{"formula": "tetragonal Li₂HgSiO₄", "sg": "I-42m, no. 121", "xc": "hybrid DFT (HSE06)", "energy of formation [eV per atom]": -2.03}
{"formula": "cubic germanium(IV) oxide", "sg": "Pa-3, no. 205", "xc": "HSE06, with r2SCAN's spin-orbit correction", "computed band gap in the photodiode [eV]": 3.14}
{"formula": "tetragonal Bi₂OSe₂", "sg": "P4/nmm, no. 129", "xc": "r2SCAN+rVV10, harmonic", "lowest optical phonon at Γ (negative if imaginary) by r2SCAN [cm⁻¹]": 16, "highest phonon at Γ without the LO shift by r2SCAN [cm⁻¹]": 439, "lowest phonon among the waves that double the cell (negative if imaginary) by r2SCAN [cm⁻¹]": 9, "most imaginary phonon (negative, or 0 if there is none) by r2SCAN [cm⁻¹]": 0, "top of the phonon spectrum by r2SCAN [cm⁻¹]": 480, "mean phonon frequency by r2SCAN [cm⁻¹]": 146}
{"formula": "Au3Cd", "sg": "Pm-3m", "xc": "DFT (r2SCAN)", "volume [Å³ per atom]": 18.0, "experiment": "Au3Cd (P4/mmm): volume 17.46 Å³/atom (diffraction)"}
{"formula": "tetragonal BaZn₂Sn₂", "sg": "P4/nmm, no. 129", "case": "(110) facet", "xc": "DFT (r2SCAN)", "surface energy [J/m²]": 0.69}
{"formula": "Ba3GeO", "sg": "Pnma", "xc": "DFT (r2SCAN)", "volume [Å³ per atom]": 31.1}
{"formula": "orthorhombic perovskite calcium hafnium oxide", "xc": "TASK", "computed excess of the least direct gap over the band gap in TASK [eV]": 0.00}
{"formula": "rhombohedral SbSiTe₃", "sg": "R-3, no. 148", "case": "carriers: electrons, per-atom: 0.05", "xc": "DFT (PBEsol)", "superconducting temperature with 0.05 electrons per atom [K]": 6.1, "superconducting temperature by anisotropic theory with 0.05 electrons per atom [K]": 6.2, "electron-phonon coupling λ with 0.05 electrons per atom": 1.25, "logarithmic mean energy of the phonons that couple with 0.05 electrons per atom [meV]": 5.2}